According to rev-vdW-DF2, a (11-20) film of LaTaSi3 (about 9 Å thick (on the ordered crystal's own axes), with Ga for the outermost Si) has a DOS near E_F (about ±0.2 eV) of 0.587 states/eV per atom. According to GGA-PBEsol, orthorhombic NbScB3 in Cmcm, No. 63 has a ΔH_f of -0.87 eV/atom. According to r2SCAN+D4, tetragonal Zn2CdO3(100) surface in I-4m2, No. 119 (8.3 Å film) has a γ_surf of 1.18 J/m^2. According to mBEEF, Ag substituting for Pb in PbSn2S3 in P-3m1 (1 in 4) (remark: doubtful: it includes the strain energy of another functional's geometry) has a substitution energy of 0.93 eV. At the HSE level, Au5AgGa2 in I4/mcm shows a DOS near E_F (about ±0.4 eV) of 0.198 states/eV per atom. According to HSE, monoclinic SnCdO2(100) surface in P2_1/m, No. 11 (11.9 Å film) has a computed band gap of 1.77 eV. According to GGA-PBEsol, trigonal Mo4W3Nb2(11-20) surface in P-3m1, No. 164 (8.9 Å film) has a DOS near E_F (about ±0.2 eV) of 0.723 states/eV per atom. According to GGA-PBEsol, hexagonal AlLa6Sb2 in P-62m, No. 189 has a DOS near E_F (about ±0.2 eV) of 1.219 states/eV per atom, a Voigt–Reuss–Hill shear modulus of 17.65 GPa, an E_VRH of 47.52 GPa, a C11 of 72.57 GPa, a C12 of 35.73 GPa and a C13 of 44.79 GPa. At the r2SCAN+SOC level, a Ta_Mo center (next to 2 Mo, 8 Pt and 2 W) in monoclinic Pt2MoW in Pm, No. 6 (1 in 8) shows a DOS near E_F (about ±0.4 eV) of 0.734 states/eV per atom. At the r²SCAN level, a V_Sn× center in trigonal Sn3PdLa3Ge2 in P31m, No. 157 (27-atom cell) shows a DOS near E_F (about ±0.4 eV) of 0.508 states/eV per atom. At the HSE level, a Ga_Co center (next to 12 Co) in cubic AlCo7 in Fm-3m, No. 225 (1 in 28) (remark: doubtful) shows a total spin moment per cell of 43.82 μB. At the PET-OMAD-S (machine-learned potential) level, tetragonal Zn3Rh4Sb(100) surface in I4/mmm, No. 139 (6.5 Å film) shows a γ_surf of 1.50 J/m^2. According to r²SCAN, a neutral Ge-on-Sn antisite (site 1 of 3) in SnGe in P-6m2 (36-atom cell, Ge-rich) has a ΔE_f of 0.22 eV. At the r²SCAN level, a V_Si× center (site 4 of 6) in monoclinic Si6GeSn5 in Cm, No. 8 (36-atom cell, from the pure elements) shows a ΔE_f of 0.86 eV. According to HSE, a V_Zr× center (site 3 of 3) in monoclinic Nb4Zr3N7 in Cm, No. 8 (42-atom cell, from the pure elements) (remark: doubtful: it includes the strain energy of another functional's geometry) has a ΔE_f of 2.10 eV. At the MGGAC level, tetragonal VTi2C3(100) surface in I4/mmm, No. 139 (9.0 Å film) shows a work function φ of 4.09 eV. At the mBEEF level, orthorhombic PdIrGe2 in Pmn2_1, No. 31 (remark: doubtful: it includes the strain energy of another functional's geometry) shows a ΔH_f of -0.49 eV/atom. At the HSE level, a V_Si× center (site 3 of 5) in orthorhombic Si4C in Imm2, No. 44 (30-atom cell) shows a DOS near E_F (about ±0.4 eV) of 0.043 states/eV per atom. At the HSE level, monoclinic VAgBaTe3(010) surface in P2_1/m, No. 11 (8.5 Å film) (remark: doubtful: it includes the strain energy of another functional's geometry) shows a γ_surf of 0.42 J/m^2. At the TM level, monoclinic ZnSr2NAs(100) surface in P2_1/m, No. 11 (13.0 Å film) shows an ionization potential of 2.15 eV. At the r²SCAN level, Rb2KNb3O9 in P3m1 shows an atomic volume of 13.5 A^3/atom. According to HSE, monoclinic WLuN3 in C2/c, No. 15 has a mean bond length at the Lu site for 6-fold coordination of 2.355 Å. According to GGA-PBEsol, rhombohedral AgSrBa2 in R3m, No. 160 (remark: without LO-TO splitting) has a highest optical phonon frequency at Γ of 105 cm-1. According to r²SCAN, a (110) film of CoCaLiH6 (about 9 Å thick, with Br for the outermost H) has a magnetic moment of 0.06 Bohr magnetons per atom. At the BEEF-vdW level, the (311) surface of Mn3Pt in Pm-3m (6.5 Å film) (remark: doubtful: it includes the strain energy of another functional's geometry) shows a γ_surf of 1.74 J/m^2. At the SevenNet-0 (machine-learned potential) level, cubic Co6BSn2(111) surface in Fm-3m, No. 225 (17.2 Å film) shows a γ_surf of 1.38 J/m^2. According to PBEsol+D3, an As_Se center (site 2 of 3) in orthorhombic Zn4Cd2S3Se3 in Pmm2, No. 25 (1 in 6) (remark: doubtful: it includes the strain energy of another functional's geometry) has a substitution energy of 2.03 eV. At the r2SCAN+D3(BJ)-ATM level, a V_Te× center (site 3 of 3) in monoclinic GaBa2Te4 in P2_1/m, No. 11 (28-atom cell, from the pure elements) (remark: doubtful: it includes the strain energy of another functional's geometry) shows a ΔE_f of 0.98 eV. At the GGA-PBEsol level, cubic RuMnTiZr in F-43m, No. 216 shows an a-axis lattice constant of 6.193 Å, a volumetric mass density of 8.252 g/cc, an avg. NN distance r_NN of 2.682 Å and a mean bond length at the Zr site for 8-fold coordination of 2.682 Å. As measured, V3Si (Pm-3n) has a volume of 13.15 Å³/atom (diffraction). According to LDA, A15 V3Si in Pm-3n has an atomic volume of 12.3 A^3/atom. According to HISS+SOC, orthorhombic La2OS2(010) surface in Cmc2_1, No. 36 (15.3 Å film) has an E_vac − E_CBM of 2.28 eV. According to GGA-PBEsol, a Sc_Ti center in tetragonal TiCuAg2S4 in I-42m, No. 121 (1 in 4) has a substitution energy of 0.04 eV.